{"compound": "CsBaRh4Ge4", "space_group": "P4/nmm", "system": "(001) surface", "method": "r2SCAN", "surface energy γ [J m⁻²]": 0.3}
{"compound": "w-boron arsenide", "system": "gap: HSE06, wavelength: 589, thickness: 500", "method": "r²SCAN with independent particles and HSE06's gap, where absorption reaches 1 per μm", "remark": "by direct transitions alone, 1.79 eV above the indirect gap", "photon energy at which the absorption coefficient reaches 1 μm⁻¹ [eV]": 3.57}
{"compound": "gallium rhodium chloride (GaRhCl₆)", "space_group": "Fdd2", "method": "DD-r²SCANH with spin-orbit coupling", "DD-r2SCANH minimum direct gap minus fundamental gap [eV]": 0.01}
{"compound": "LaCuSb2", "space_group": "P4/nmm", "system": "(102) surface", "method": "RPBE", "hydrogen adsorption energy calculated with the RPBE functional [eV]": -0.06, "RPBE-calculated adsorption energy E_ads for CH₃ [eV]": 0.76, "RPBE adsorption energy of H relative to that of CH₃ [eV]": -0.83}
{"compound": "SnICl", "space_group": "P4/nmm", "method": "r²SCAN+rVV10", "E_f [eV/atom]": -0.8}
{"compound": "BiScGeTe₄", "space_group": "P2₁/m", "method": "r²SCAN+rVV10", "E_f [eV/atom]": -0.6}
{"compound": "MgB₂H₂F₆", "space_group": "P-3", "system": "gap: HSE06, wavelength: 589, thickness: 500", "method": "r²SCAN with independent particles and HSE06's gap, where absorption reaches 1 per μm", "remark": "by direct transitions alone, 0.29 eV above the indirect gap", "photon energy at which the absorption coefficient reaches 1 μm⁻¹ [eV]": 9.59}
{"compound": "NbN on nitride planes Al·Al·Al·Al·Al·Al·Al·Al on GaN at −1.9% strain, In in channel plane 3", "method": "PBEsol", "remark": "planes in order from the GaN", "2DEG sheet density [10¹²/cm²]": 21.6, "barrier height (mean) [eV]": 1.74, "smallest out-of-plane buckling of a nitride atomic layer [Å]": 0.59, "2DEG depth [Å]": 5.71, "energy splitting between quantized subbands [eV]": 1.14}
{"compound": "α-cesium lead iodide", "space_group": "Pm-3m", "system": "(100) surface plane", "method": "band alignment in G0W0 (on r²SCAN's bands)", "G0W0 ionization potential of the most stable surface [eV]": 6.25, "EA (G0W0) [eV]": 3.74, "observed": "CsPbI3 (orthorhombic perovskite, Pnma): ionisation energy 6.25 eV (film, UPS with fitted band onset)"}
{"compound": "Si: the Si(001) surface with 1 Cl, 1 Ge and 3 H added, structure 4f4ab0", "method": "Our DFT code (PBEsol)", "energy relative to the initial configuration [eV]": -0.65}
{"compound": "europium thulium copper sulfide (EuTmCuS₃)", "space_group": "Cmcm", "method": "r2SCAN", "remark": "4f moments left out; the magnetic order is undecided", "total magnetic moment per atom [Bohr magnetons per atom]": 1.2}
{"compound": "Al₄CO₄ (aluminum tetraoxycarbide)", "space_group": "Cmc2₁", "method": "r2SCAN", "mass density [g/cm^3]": 2.74, "energy above the lowest-energy combination of other phases [meV/atom]": -2, "E_coh [eV/atom]": 6.22}
{"compound": "HF with trifluoroacetic acid, 215 °C, 20000 Pa", "method": "B3LYP-D3(BJ) saddle energies with OrbMol vibrations in Eyring rates", "remark": "the pressure is the additive's, beside 1,000 Pa of HF", "nitride etch rate via the additive pathway normalized to the total nitride etch rate": 1, "log10 of the nitride etching rate in nm min⁻¹": -0.67, "log₁₀ of the selectivity S for nitride": 5.78}
{"compound": "MoS₂ with a WS₂ content of 15% and phosphorus doping of 10^17.85 cm⁻³, for a growth temperature of 650 °C and an anion share of 0.7", "method": "VASP (PBEsol with hybrid band edges)", "remark": "in holes, at the solubility limit", "log10 of the maximum achievable doping in cm⁻³": 15.73}
{"compound": "La-Co-Ni compound LaCoNi", "space_group": "Imma", "method": "r2SCAN", "E_f [eV/atom]": -0.1}
{"compound": "NpCoSb2", "space_group": "P4/nmm", "method": "r2SCAN", "theoretical VBM–CBM gap [eV]": 0.0}